Crystal & Symmetry & experiment & Functional & Bulk elastic modulus [GPa] \\
\hline
PtAlO₄ & Cmmm, no. 65 & - & r²SCAN & 238 \\
HgIn₂GaSnP₅ & C2, no. 5 & - & r2SCAN+rVV10 & 74 \\
Y3MgONSe3 & P21/m & - & r2SCAN+rVV10 & 76 \\
RuTe₇S₄O₂₈ & P1, no. 1 & - & r2SCAN+rVV10 & 38 \\
Ti₃SiO & Cmcm, no. 63 & - & r²SCAN & 182 \\
MnCrN₂ & P4/mmm, no. 123 & - & r²SCAN & 248 \\
HfMnSi & Pnma, no. 62 & - & r²SCAN & 137 \\
Mg₃₂Hf₄BiN₃ & P-3m1, no. 164 & - & r²SCAN & 52 \\
Ga₇MoSi₈O₂₈ & P1, no. 1 & - & r²SCAN & 117 \\
ordered PbW₀.₅Mo₀.₅O₄ & I-4, no. 82 & - & r2SCAN+rVV10 & 80 \\
Ra₂Ga₂Se₅ & Pbca, no. 61 & - & r2SCAN+rVV10 & 35 \\
1T-cobalt ditelluride & - & - & r2SCAN+rVV10 & 54 \\
V₄Mn₅Co & P2/m, no. 10 & - & r²SCAN & 117 \\
NaTaPd6 & P4/mmm & - & r²SCAN & 145 \\
BiAuS2 & P3121 & - & r2SCAN+rVV10 & 32 \\
distrontium iridium tetroxide & I4₁/acd, no. 142 & bulk modulus = 162 GPa (20 K, synchrotron powder XRD in a diamond anvil cell with helium) & r²SCAN & 142 \\